{"formula": "rock-salt SnS", "sg": "Fm-3m", "xc": "PBEsol", "bulk modulus [GPa]": 62, "experimental value": "SnS (Pnma): bulk modulus 36.6 GPa (synchrotron powder XRD under pressure)"}
{"formula": "zinc-blende AlN", "case": "keeping the GaN lattice", "xc": "MACE-MPA-0 (machine-learned potential)", "bulk modulus [GPa]": 156, "experimental value": "unstrained AlN (wurtzite, P63mc): bulk modulus 209.5 GPa (derived from measured elastic constants)"}
{"formula": "MnFe5Ni6", "sg": "P4/mmm, No. 123", "xc": "MACE-MPA-0 (machine-learned potential)", "bulk modulus [GPa]": 161}
{"formula": "stishovite (SiO2)", "sg": "P42/mnm", "xc": "BLYP", "bulk modulus [GPa]": 247, "experimental value": "bulk modulus 316 GPa (stishovite (rutile structure), 298 K, adiabatic)"}